DFT results

PBEsol gives NpNi2 (space group R-3m, No. 166) ([0001] axis strained uniaxially by +1%) (remark: doubtful: the result may have an error that comes from the set-up or the analysis) a largest spin moment on one atom of 2.982 μB.
HSE12s gives CrS (space group P63/mmc, No. 194) (remark: not the ground state) a largest spin moment on one atom of 3.465 μB. As measured, CrS (C2/c) has an ordered moment of 3.4 μB (for Cr, 77 K).
r2SCAN gives NiVO4 (space group Imma) (+1.2% biaxial strain in the (001) plane) a largest spin moment on one atom of 0.903 μB, an energy relative to the unstrained cell of 4.529 meV/atom and a mean in-plane stress, positive in tension of 6.425 GPa.
HSE06 predicts that VTe2 (space group P63mc, No. 186) ((0001) biaxial strain, ε_∥ = +2.25%, ε_⊥ = 0) has a largest spin moment on one atom of 1.819 μB.
HSE06 predicts that OsS2Br12 (space group C2/m, No. 12) has a largest spin moment on one atom of 1.446 μB.
LDA predicts that Sr2CuSeO6 (space group I4/m, No. 87) (remark: doubtful: the run may have ended in a false, metastable or unconverged electronic or spin state) has a largest spin moment on one atom of 0.000 μB.
mBJ predicts that Ba2LaRuO6 (space group R-3) (+2% uniaxial strain along [0001]) has a largest spin moment on one atom of 2.117 μB. Experiment gives unstrained Ba2LaRuO6 (P-1) an ordered moment of 1.96 μB (powder, for Ru, neutron diffraction).
TASK gives Pr2Zr2O5S2 (space group I4/mmm, No. 139) (under 10 GPa) a largest spin moment on one atom of 1.851 μB.
HSE06 gives MgMoF6 (space group R-3, No. 148) a largest spin moment on one atom of 1.289 μB.
M05 predicts that KNiSbBr2Cl4 (space group C2, No. 5) has a largest spin moment on one atom of 1.605 μB.
PBEsol gives InMnGaCl6 (space group P312, No. 149) (ferromagnetic (10-11) planes stacked antiferromagnetically) a largest spin moment on one atom of 4.275 μB and an energy relative to the ferromagnetic start of -2.63 meV per Mn atom.
PBEsol gives Na2MnSnS4 (space group I-4) (on the lattice of Na2MnSnSe4) a largest spin moment on one atom of 4.175 μB and a median energy of the optical transitions of 4.746 eV.
HSE06 gives Ba2RuNbO6 (space group P4/mmm, No. 123) (P4/mmm ordering, 33% unlike pairs) a largest spin moment on one atom of 0.838 μB.
PBEsol+SOC predicts that KGdTe2 (space group R-3m, No. 166) has a largest spin moment on one atom of 6.723 μB and a largest orbital moment on one atom, in size of 0.078 μB.
AM05 gives CoCrRhSe4 (space group Cm, No. 8) (up-up-down magnetic order) a largest spin moment on one atom of 2.342 μB and an energy relative to the parallel start of 9.158 meV per Cr atom.
PBEsol predicts that BaSrZrMnO6 (space group F-43m, No. 216) (ferromagnetic alignment) has a largest spin moment on one atom of 2.344 μB.